Rh5NiIn6 (P2/m), neutral In vacancy (next to 6 In, 1 Ni and 7 Rh), 24-atom cell by r²SCAN -> mean radial displacement of the defect's first coordination shell (positive outward) -0.008 Å, largest displacement of a host atom 0.178 Å
Se$_2$TeZn$_3$ (Cc), (010) slab, film 18.4 angstroms in thickness by r²SCAN -> CBM depth below vacuum 3.71 eV
IrRhCoAl3 (Pmm2), neutral Co vacancy (site 1 of 2), 48-atom cell by GGA-PBEsol (remark: doubtful) -> total spin moment per cell 0.000 μ_B
MnCo2 (Cmcm), (010) surface, 6.3 Å film by MACE-MPA-0 (machine-learned potential) -> surface energy 2.23 J/m2
strontium platinum nickel oxide Sr$_2$PtNiO$_6$ (R$\bar{3}$), neutral strontium vacancy (V$_\text{Sr}$), 40-atom simulation cell by HSE -> calculated widest DOS gap near the Fermi level E$_F$ 0.543 eV, calculated gap between the highest occupied and lowest unoccupied levels 0.000 eV
ZnSn$_2$ intermetallic (I4/mcm), gallium dopant on a zinc site (Ga$_\text{Zn}$), substitution level 1/8 by GGA-PBEsol -> substitution energy E$_{sub}$ 0.03 eV
hexagonal ZnIn2S4 (P-3m1), Pb substituting for In (6-fold site), 1 in 12 by rVV10 (remark: doubtful) -> total spin moment per cell 0.333 μ_B, maximum local spin moment 0.058 μ_B
Zr$_{10}$Ti$_2$PdIn$_3$ intermetallic (Pmm2), far configuration by mBEEF -> density of electronic states g(E) within roughly 0.4 eV on either side of the Fermi level 1.063 states/eV per atom
SbSc$_2$Se (P$\bar{6}$m2), (11$\bar{2}$0) slab, film 7.9 angstroms in thickness by r²SCAN -> mean distance to the closest neighbouring atom 2.727 Å, extent of the slab's atomic coordinates along the surface normal 6.694 Å, minimum interatomic distance 2.661 Å
CaRuSn intermetallic (P4/nmm) by BLYP (remark: doubtful: it includes the strain energy of another functional's geometry) -> E$_{form}$ -0.39 eV per atom
Cs$_3$PS$_3$ (R3m), neutral cesium self-interstitial (Cs$_\text{i}$), 56-site supercell, all Δμ = 0 relative to the elemental phases by GGA-PBEsol -> ΔE$_f$ 1.98 eV
barium osmium fluoride BaOsF$_6$ (R$\bar{3}$m) by r2SCAN+rVV10 (remark: doubtful: it includes the strain energy of another functional's geometry) -> E$_{form}$ -2.84 eV per atom
Sr2PdAu5Ga2 (P4mm) by r²SCAN -> reflectivity at 589 nm 65.83 %, RI at 589 nm 2.093, k at 589 nm 3.865, RI at 193 nm 1.331, k at 193 nm 1.497
ZrHf2Se6 (P-31m) by r2SCAN+D3(BJ) -> cell parameter a 6.508 Å, unit-cell edge length c 6.190 Å, ρ$_{calc}$ 6.743 g cm⁻³, mean distance to the closest neighbouring atom 2.666 Å, average distance d$_{avg}$ from Se to the 3 nearest atoms 2.671 Å
BaScAu (P4/nmm), (100) surface, 12.0 Å film by AM05 (remark: doubtful: it includes the strain energy of another functional's geometry) -> surface energy 0.95 J/m2
YRuSn$_2$ intermetallic, (001)-oriented slab, ca. 11 Å thick, in the ordered crystal's own setting, outermost Sn sites occupied by In by GGA-PBEsol -> mean distance to the closest neighbouring atom 2.757 Å, separation of the outermost nuclei along the surface normal 10.46 Å, distance from a substituted site to the nearest host atom in the film 2.672 Å
MgSc2Ge2 (P4/mbm), (101) surface, 12.0 Å film by HSE (remark: doubtful: it includes the strain energy of another functional's geometry) -> surface energy 1.59 J/m2
bridgmanite (MgSiO3) (Pnma) by GGA-PBEsol -> cell parameter a 4.944 Å, b 6.917 Å, unit-cell edge length c 4.789 Å [experimental value: a = 4.933, b = 6.902, c = 4.78 Å (298 K, diffraction, on the paper's own axes)]
WC-type SeZr, neutral hydrogen interstitial (H$_\text{i}$), 54-atom simulation cell by HSE -> density of electronic states g(E) within roughly 0.4 eV on either side of the Fermi level 0.152 states/eV per atom
Cl$_3$H$_2$ILa$_2$ (P3m1), sulfur dopant on a chlorine site (S$_\text{Cl}$) (site 2 of 3), substitution level 1/12 by HSE06+D3 -> calculated widest DOS gap near the Fermi level E$_F$ 3.425 eV, calculated gap between the highest occupied and lowest unoccupied levels 1.044 eV, total spin moment per cell 1 μ_B, maximum local spin moment 0.497 μ_B
barium zirconium oxide Ba$_2$Zr$_3$O$_8$ (C2/m), neutral oxygen vacancy (V$_\text{O}$) (site 1 of 3), 26-atom simulation cell by HSE -> calculated widest DOS gap near the Fermi level E$_F$ 3.435 eV, calculated gap between the highest occupied and lowest unoccupied levels 1.587 eV
strontium palladium antimonide SrPdSb (I4$_1$md), (100) slab, film 6.7 angstroms in thickness by r2SCAN+SOC (remark: doubtful) -> density of electronic states g(E) within roughly 0.2 eV on either side of the Fermi level 0.691 states/eV per atom
L10 IrNb, (101) slab, film 6.9 angstroms in thickness by SevenNet-l3i5 (machine-learned potential) (remark: doubtful: the cells may differ in a second way, such as a distortion that only some of them made, so their differences needn't come from the stated change) -> surface energy 1.67 J/m2
potassium copper niobium selenide KCu$_2$NbSe$_4$ (Pm), cadmium dopant on a copper site (Cd$_\text{Cu}$) (site 2 of 2), substitution level 1/8 by r2SCAN+rVV10 -> total spin moment per cell 1 μ_B, maximum local spin moment 0.422 μ_B